[DFT-r2SCAN] Sc3NiCu2Zn3 [P-62m]: width of hyperbolic range = 0.00 eV, mean interband ε2 from 800 to 2500 nm = 35
[DFT-r2SCAN] Y4GeTeS2 [P2/m]: states at the Fermi level = 0.32 per eV per atom
[DFT-r2SCAN] Ca8Ir2In [C2]: states at the Fermi level per eV per atom of its element (Ca 3d) = 0.39, states at the Fermi level per eV per atom of its element (Ir 5d) = 0.20, states at the Fermi level per eV per atom of its element (In 5s) = 0.027, states at the Fermi level per eV per atom of its element (In 5p) = 0.95
[DFT-r2SCAN] Rh2SnAs [P21/m]: mean interband ε2 from 800 to 2500 nm = 25
[r2SCAN+rVV10] C10H4CuN5O2 [P-1]: volume = 11.4 Å³ per atom [experimental value: volume 12.22 Å³/atom (295 K, diffraction)]
[DFT-r2SCAN] Ba4FeGa2S6F4 [Pnma]: hole mass (along c) = 18 m_e, hole mass (along a) = 42 m_e
[DFT-r2SCAN] MnNi5 [Cm]: energy of formation = -0.05 eV per atom
[r2SCAN+U] YMn3(BO3)4 [R3]: other spins edge below the valence band top = 1.09 eV, other spins edge above the conduction band bottom = 2.39 eV
[DFT-r2SCAN] Ca2Pt3CuSi4 [P-4m2]: volume = 17.1 Å³ per atom
[DFT-HSE06] gallium oxide chloride (GaOCl) [Pmmn]: calculated least direct gap = 5.55 eV, calculated band gap with spin-orbit coupling = 5.35 eV
[DFT-r2SCAN] K2TlNpF8 [I-4m2]: site moments (Np) = 1.83 μB
[DFT-r2SCAN] zinc metal (Zn) [P63/mmc]: bulk modulus = 69 GPa [experimental value: Zn (hcp, P63/mmc): bulk modulus 59.8 GPa]
[r2SCAN + SOC] CdZnTiO4 [Cmcm]: r2SCAN gap with the coupling = 3.09 eV
[r2SCAN+rVV10] Li2LaPaTe4 [P2/m]: energy of formation = -1.29 eV per atom
[DFT-r2SCAN] LaCu2Ga3 [P6/mmm]: electrons per atom (filled shells, Ga 4s) = 1.1, band centre from the Fermi level (filled shells, Ga 4s) = -6.93 eV, electrons per atom (filled shells, Ga 4p) = 2.3, band centre from the Fermi level (filled shells, Ga 4p) = -3.56 eV
[r2SCAN+U] cobaltic fluoride (CoF3) [C2/c]: distance to the next valence band of its spin = 0.26 eV
[DFT-r2SCAN] LaPd5Ga2 [Immm]: calculated band gap = 0.00 eV
[r2SCAN+rVV10] ZnGa2Te2S2 [P1]: elastic constant (C44) = 40.7 GPa, elastic constant (C55) = 38.1 GPa, elastic constant (C66) = 34.9 GPa, elastic constant (C14) = 0.7 GPa, elastic constant (C15) = -1.5 GPa, elastic constant (C16) = -0.5 GPa
[DFT-r2SCAN] ScIr4Ga3 [P4/mmm] (remark: metallic, and in good metals electrons carry most of the heat): bulk over shear modulus = 2.78, longitudinal sound speed = 4.75 km/s, transverse sound speed = 2.34 km/s, mean sound speed = 2.63 km/s, Debye temperature = 321 K, minimum lattice thermal conductivity = 0.89 W/(m K)
[DFT-r2SCAN] NaAgCu2Se2 [P-3m1]: states at the Fermi level per eV per atom of its element (Ag 4d) = 0.001, states at the Fermi level per eV per atom of its element (Cu 3d) = 0.009, states at the Fermi level per eV per atom of its element (Se 4p) = 0.011
[DFT-r2SCAN] Sr2IrCu3Ga4 [P-4m2]: mean Bader charge (Sr) = 1.38 e, mean Bader charge (Ir) = -1.18 e, mean Bader charge (Cu) = -0.45 e, mean Bader charge (Ga) = -0.06 e
[DFT-HSE06] Na4NiSeO6 [C2]: sizes of the largest moments within atomic spheres (Ni) = 1.71 μB
[DFT-r2SCAN] Sc4CuGa [Cm]: states at the Fermi level = 0.51 per eV per atom
[DFT-r2SCAN] Cu5ZnSi [Cmcm]: states at the Fermi level per eV per atom of its element (Cu 3d) = 0.064, states at the Fermi level per eV per atom of its element (Zn 3d) = 0.004, states at the Fermi level per eV per atom of its element (Si 3p) = 0.29